DFT results

CHGNet 0.3.0 (machine-learned potential) predicts that 2H-Au has an incompressibility of 110 GPa. Measurements on Au (Fm-3m) find a bulk modulus of 173.5 GPa (single crystal, from literature single-crystal elastic constants).
PET-OMAD-S (machine-learned potential) predicts that rock-salt GeC (Fm-3m) has an incompressibility of 177 GPa.
PET-OMAD-S+D3(BJ) (machine-learned potential) gives TiSnS4 (P3m1) an incompressibility of 49 GPa.
PBE+D3(BJ) predicts that ordered InSe₀.₅S₀.₅ (No. 156) has an incompressibility of 30 GPa.
PET-OMAD-S (machine-learned potential) predicts that zinc-blende AlSb has an incompressibility of 47 GPa. Experiment gives AlSb (F-43m) a bulk modulus of 58 GPa (zincblende).
PBEsol predicts that ordered BaHf₀.₅Zr₀.₅O₃ (No. 123) has an incompressibility of 168 GPa.
PBEsol gives rock-salt LiCl (No. 225) an incompressibility of 35 GPa. Measurements on it find a bulk modulus of 31.5 GPa (single crystal, 298 K, single-crystal elastic constants).
PW91 gives Cd₄PTe₂Br (No. 25) an incompressibility of 30 GPa.
PET-MAD-S 1.6 (machine-learned potential) predicts that bcc Mo has an incompressibility of 174 GPa. Experiment gives it a bulk modulus of 261 GPa (bcc).
MACE-MPA-0 (machine-learned potential) gives VW₂Mo₃C₆ (vanadium tungsten molybdenum carbide) (No. 156) an incompressibility of 410 GPa.
LAK predicts that rock-salt GaN (Fm-3m) has an incompressibility of 184 GPa. Experimentally, it has a bulk modulus of 208 GPa (NaCl type, bulk material, high-pressure phase, high-pressure X-ray diffraction).
SevenNet-0 (machine-learned potential) gives chalcopyrite MgSiP₂ (No. 122) an incompressibility of 70 GPa.